Within r²SCAN+rVV10, brucite magnesium dihydroxide (P-3m1, no. 164) (remark: the highest of several in any direction) is found to have a LO phonon frequency at Γ of 3817 1/cm.

Within SCAN, BiTeCl (bismuth telluride chloride) (P6_3mc, no. 186) is found to have an enthalpy of formation of -0.6 eV/atom. As measured, BiTeCl (P63mc) has a formation enthalpy of -165.2 kJ/mol (298 K, from decomposition vapour pressure data).

double perovskite Ca2AlNbO6 was studied in LDA, where its static dielectric constant ε_0 equals 22. In experiments on it, the static permittivity is 30 (dielectric resonator).

B20 cobalt monosilicide was studied in optB86b-vdW, where its K_0 equals 225 GPa. When it is measured, the bulk modulus is 207 GPa.

Within QSGW with the vertex, Bi3O4Cl (C2/c, no. 15) (based on the r2SCAN crystal structure) is found to have a calculated energy band gap of 4.7 eV. In the lab, it shows a band gap of 3.16 eV (powder, optical absorption edge).

Within r²SCAN+D4, beta1-trinickel silicide is found to have a K_0 of 248 GPa.

cohenite (triiron carbide) was studied in optB86b-vdW, where its a equals 4.989 Å, its lattice parameter b equals 6.680 Å and its c lattice constant equals 4.441 Å. Experiment gives it a = 5.085, b = 6.736, c = 4.514 Å (20 K, diffraction, on the paper's own axes).

FeB-type YNi (Pnma, no. 62) was studied in rev-vdW-DF2, where its a equals 7.025 Å, its lattice parameter b equals 4.162 Å and its c lattice constant equals 5.401 Å. As measured, YNi (Pnma) has a = 7.12 Å (single crystal, single-crystal rotation and Weissenberg X-ray photographs, on the paper's own axes).

Ca4GdO(BO3)3 (gadolinium calcium oxoborate) (Cm, no. 8) was studied in HSE06+D3, where its polycrystalline shear modulus G equals 45.2 GPa, its aggregate Young's modulus equals 119 GPa, its Poisson's ratio of a randomly oriented polycrystal equals 0.322, its c11 equals 182 GPa, its c12 equals 71.8 GPa and its c13 equals 89.1 GPa.

wolframite-type magnesium tungsten oxide was studied in r2SCAN (remark: of the electrons alone, at long wavelengths), where its index of refraction (n) equals 2.03 and its double refraction equals 0.211. In experiments on it, the refractive index is 2.0478 (at 633 nm, middle principal value, prism coupler).

Within SCAN, KTaO3 (Pm-3m) (remark: the highest polar mode's) is found to have a Γ-point TO mode frequency of 516 1/cm.

Within PBE+D3, PbHfO3 (lead hafnium oxide) (Pbam, no. 55) is found to have a calculated energy band gap of 2.6 eV. Experimentally, it has a band gap of 3.4 eV (perovskite, optical measurement).

Within rev-vdW-DF2, α-BaZn2As2 is found to have an atomic volume of 23 Å^3/atom. Experiment gives it a volume of 23.19 Å³/atom (diffraction).

Within RPBE, Rh2Si (Pnma, no. 62) is found to have a Rh spin moment of 0.00 Bohr magnetons.

Within r²SCAN-L, wurtzite-derived Zn2PN3 is found to have an enthalpy of formation of -0.4 eV/atom.

Within r²SCAN+D4, calcium ferrite-type strontium indium oxide is found to have an a of 9.823 Å, a lattice parameter b of 3.269 Å and a c lattice constant of 11.506 Å. Experimentally, it has a = 9.809, b = 3.265, c = 11.449 Å (diffraction, on the paper's own axes).